Simulation summary

wurtzite CdTe (P63mc); GGA-PBEsol; volume per atom: 34.3 Å³ per atom; vs lab value: CdTe (F-43m): volume 34.01 Å³/atom (diffraction)
hexagonal calcium zirconium iridium silicide CaZrIr6Si4 (P6/mmm, No. 191); GGA-PBE; volume per atom: 16.2 Å³ per atom
Ti4VCrC4 (C2/m), -3.6% biaxial strain in the (001) plane; SevenNet-0 (machine-learned potential); volume per atom: 10.8 Å³ per atom
orthorhombic calcium lead zirconium oxide CaPbZr2O6 (Amm2, No. 38); GGA-PBEsol; volume per atom: 13.7 Å³ per atom
hexagonal cadmium sulfide CdS (P63mc, No. 186), at p = 12 GPa; GGA-PBEsol; volume per atom: 21.6 Å³ per atom; vs lab value: CdS (F-43m) at ambient pressure: volume 24.81 Å³/atom (diffraction)
orthorhombic ordered W0.5Mo0.5 (Imma, No. 74), -2.4% uniaxial deformation along [010]; EAM (force field); volume per atom: 15.7 Å³ per atom
cuprite Cu2O; revPBE; volume per atom: 13.7 Å³ per atom; vs lab value: volume 12.96 Å³/atom (diffraction)
tetragonal ordered Sn0.5Ge0.5C7 (P-4m2, No. 115), biaxially strained by +0.5% in the (001) plane; GFN1-xTB (tight binding); volume per atom: 7.4 Å³ per atom
orthorhombic BN (Fmm2, No. 42), -2.4% uniaxial deformation along [100]; GFN1-xTB (tight binding); volume per atom: 9.2 Å³ per atom; vs lab value: unstrained BN (F-43m): volume 5.91 Å³/atom (diffraction)
gamma''-FeN; GGA-PBEsol; volume per atom: 9.2 Å³ per atom; vs lab value: volume 9.99 Å³/atom (diffraction)
hexagonal cobalt zirconium vanadium germanide Co6ZrVGe5 (P-6m2, No. 187); PET-OMat-S (machine-learned potential); volume per atom: 13.1 Å³ per atom
hexagonal yttrium scandium aluminum oxide Y2ScAlO6 (P-6m2, No. 187), at p = 1.5 GPa; PET-OMAD-S (machine-learned potential); volume per atom: 12.4 Å³ per atom
trigonal ordered Ge0.625Si0.375 (P3m1, No. 156), +1.6% uniaxial deformation along [1-100]; GGA-PBEsol; volume per atom: 22.0 Å³ per atom
cubic indium fluoride InF3 (Pm-3m, No. 221); GGA-PBEsol; volume per atom: 17.6 Å³ per atom; vs lab value: InF3 (R-3c): volume 15.19 Å³/atom (diffraction)
hexagonal titanium niobium nitride TiNbN2 (P-6m2, No. 187), at p = 2 GPa; PET-OMAD-S (machine-learned potential); volume per atom: 9.8 Å³ per atom
tetragonal barium titanium lead oxide Ba2TiPbO6 (P4/mmm, No. 123); MACE-MPA-0+D3(BJ) (machine-learned potential); volume per atom: 14.4 Å³ per atom